Cs4TeS5 in P1 by G0W0 with the Bethe-Salpeter equation (from r²SCAN) => calculated optical gap by G0W0 and the Bethe-Salpeter equation 2.34 eV, energy of the lowest direct exciton by G0W0 and the Bethe-Salpeter equation 2.34 eV, calculated binding energy of the exciton that the optical gap counts 0.68 eV
NaCl-type RbH by G0W0 with the Bethe-Salpeter equation (from r²SCAN) => calculated optical gap by G0W0 and the Bethe-Salpeter equation 4.72 eV, energy of the lowest direct exciton by G0W0 and the Bethe-Salpeter equation 4.72 eV, calculated binding energy of the exciton that the optical gap counts 0.82 eV [experimental value: optical gap = 4.91 eV (at an unstated temperature, by optical transmission)]
Na₅Sr₄Nb₇O₂₄ in No. 146 by G0W0 with the Bethe-Salpeter equation (from r²SCAN) => calculated optical gap by G0W0 and the Bethe-Salpeter equation 4.00 eV, energy of the lowest direct exciton by G0W0 and the Bethe-Salpeter equation 4.02 eV, calculated binding energy of the exciton that the optical gap counts 0.74 eV
MgBe₂P₂ in No. 164 by G0W0 with the Wannier-Mott model (from r²SCAN) (remark: estimated for the indirect exciton, with the direct one at 3.71 eV, and with the binding by the Wannier-Mott model) => calculated optical gap by G0W0 and the Bethe-Salpeter equation 1.65 eV
LiBaH3 in Pm-3m by G0W0 with the Bethe-Salpeter equation (from r²SCAN) (remark: estimated for the indirect exciton, with the direct one at 4.45 eV) => calculated optical gap by G0W0 and the Bethe-Salpeter equation 4.07 eV
Cs₄Te₂Se₃S in No. 1 by G0W0 with the Wannier-Mott model (from r²SCAN) (remark: with the binding by the Wannier-Mott model) => calculated optical gap by G0W0 and the Bethe-Salpeter equation 1.88 eV
Cs₃LaI₄Br₂ in No. 81 by G0W0 with the Bethe-Salpeter equation (from r²SCAN) => calculated optical gap by G0W0 and the Bethe-Salpeter equation 4.78 eV, energy of the lowest direct exciton by G0W0 and the Bethe-Salpeter equation 4.82 eV, calculated binding energy of the exciton that the optical gap counts 1.26 eV
Na2PdP2O7 in Imm2 by G0W0 with the Bethe-Salpeter equation (from r²SCAN) (remark: estimated for the indirect exciton, with the direct one at 2.27 eV) => calculated optical gap by G0W0 and the Bethe-Salpeter equation 2.07 eV
CaPbClF3 in P4/nmm by G0W0 with the Bethe-Salpeter equation (from r²SCAN) (remark: estimated for the indirect exciton, with the direct one at 5.81 eV) => calculated optical gap by G0W0 and the Bethe-Salpeter equation 5.57 eV
corundum-type Mg4Ta2O9 in P-3c1 by G0W0 with the Bethe-Salpeter equation (from r²SCAN) => calculated optical gap by G0W0 and the Bethe-Salpeter equation 5.87 eV, energy of the lowest direct exciton by G0W0 and the Bethe-Salpeter equation 5.87 eV, calculated binding energy of the exciton that the optical gap counts 1.08 eV
K2In2Al3F13 in P-1 by G0W0 with the Bethe-Salpeter equation (from r²SCAN) (remark: estimated for the indirect exciton, with the direct one at 3.42 eV) => calculated optical gap by G0W0 and the Bethe-Salpeter equation 3.32 eV
Cd₂ZnTeO₆ in No. 14 by G0W0 with the Wannier-Mott model (from r²SCAN) (remark: with the binding by the Wannier-Mott model) => calculated optical gap by G0W0 and the Bethe-Salpeter equation 3.05 eV
CsBiMo2O8 in P-3m1 by G0W0 with the Bethe-Salpeter equation (from r²SCAN) => calculated optical gap by G0W0 and the Bethe-Salpeter equation 4.30 eV, energy of the lowest direct exciton by G0W0 and the Bethe-Salpeter equation 4.36 eV, calculated binding energy of the exciton that the optical gap counts 1.37 eV
AlPO₄ in No. 20 by G0W0 with the Bethe-Salpeter equation (from r²SCAN) => calculated optical gap by G0W0 and the Bethe-Salpeter equation 8.37 eV, energy of the lowest direct exciton by G0W0 and the Bethe-Salpeter equation 8.37 eV, calculated binding energy of the exciton that the optical gap counts 1.21 eV [experimental value: AlPO4 (phase not stated): optical gap = 8.1 eV]